Calculations on SrCaMg2Zn2Ge4 in C222, No. 21 (uniaxially strained by -2% along [001]) with DFT (PBEsol) yield a mean atomic volume of 21 Å³/atom.
Calculations on CuHgGe2P3As in P1, No. 1 with DFT (PBEsol) yield a mean atomic volume of 21 Å³/atom.
With DFT (PBEsol), we obtain for ZnRhSi2 in Pmmn, No. 59 a mean atomic volume of 14 Å³/atom.
Calculations on In7P5As2 in I-4m2 (+1.5% biaxial strain in the (100) plane) with DFT (r2SCAN) yield a mean atomic volume of 27 Å³/atom.
Calculations on CoPdSi in P4/nmm, No. 129 with MACE-MPA-0 (machine-learned potential) yield a mean atomic volume of 14 Å³/atom.
Calculations on CsVCl3 in P6_3/mmc, No. 194 (biaxially strained by +1.5% in the (0001) plane) with DFT (r2SCAN) (remark: doubtful: the run may have ended in a false, metastable or unconverged electronic or spin state) yield a mean atomic volume of 28 Å³/atom. Measurements on unstrained CsVCl3 (P63/mmc) find a volume of 26.79 Å³/atom (diffraction).
With PBEsol+D3(BJ), we obtain for C5H3I2N in Fmm2, No. 42 (at a pressure of 3 GPa) a mean atomic volume of 13 Å³/atom. When C5H3I2N (Fmm2) at ambient pressure is measured, the volume is 16.30 Å³/atom (148 K, diffraction).
With DFT (PBEsol), we obtain for Sc4C2SbAs in P-6m2, No. 187 (biaxially strained by -0.5% in the (11-20) plane) a mean atomic volume of 17 Å³/atom.
Calculations on Ti6CoPt in I4/mmm with DFT (r2SCAN) yield a mean atomic volume of 16 Å³/atom.
Calculations on Sr3MnN3 in P6_3/m, No. 176 (biaxially strained by +1% in the (0001) plane) with PET-OMat-S (machine-learned potential) yield a mean atomic volume of 20 Å³/atom.
With DFT (PBEsol), we obtain for In3AlP3As in Amm2, No. 38 a mean atomic volume of 25 Å³/atom.
Calculations on KRb5Ag2Br4 in C2/m, No. 12 (uniaxially strained by -1.5% along [100]) with hybrid DFT (HSE06) yield a mean atomic volume of 44 Å³/atom.
Calculations on Ni6ZnPb in P-6m2 with DFT (PBEsol) yield a mean atomic volume of 12 Å³/atom.
Calculations on Mo4WAl in C2/m (-2% biaxial strain in the (001) plane) with SevenNet-l3i5 (machine-learned potential) yield a mean atomic volume of 16 Å³/atom.
Calculations on cubic SrTiO3 in Pm-3m with DFT (LDA) yield a mean atomic volume of 12 Å³/atom. Experiment gives SrTiO3 (Pm-3m) a volume of 11.91 Å³/atom (diffraction).
Calculations on TaCoNi in Cmcm with HISS yield a mean atomic volume of 13 Å³/atom.